formula  symmetry  case  theory  remark  theoretical E$_{g}$ [eV]  measured
wurtzite InAs  P6$_{3}$mc  +1% uniaxial strain parallel to [11$\bar{2}$0]  HISS  -  0.8  InAs (wurtzite, P63mc): band gap = 0.48 eV (nanostructure, 10 K, polarized photocurrent spectroscopy)
tetragonal CuAgMnSiTe$_{4}$  I$\bar{4}$  constrained to the CuAgHgSiTe$_{4}$ lattice  HISS  -  1.6  -
tetragonal Mn$_{2}$FeZn  P4/mmm  -  HSE06 hybrid DFT  doubtful: the cell isn't fully relaxed  0.0  -
tetragonal Sr$_{2}$AuSb  I4/mmm  -  r2SCAN+D3(BJ)-ATM  -  0.8  -
rhombohedral NiSnTe$_{2}$  R$\bar{3}$m  -  HSE06 hybrid DFT  -  0.0  -
monoclinic NiWO$_{4}$  P2/c  +1% isotropic strain within the (001) plane  TASK  not the ground state  1.7  unstrained NiWO4 (wolframite, P2/c): band gap = 2.97 eV
scheelite CaWO$_{4}$  -  -  TASK  -  5.3  -
anti-CdI2-type Ti$_{2}$O  -  [1$\bar{1}$00] axis strained by +2%, remaining dimensions unchanged  HISS  -  0.0  -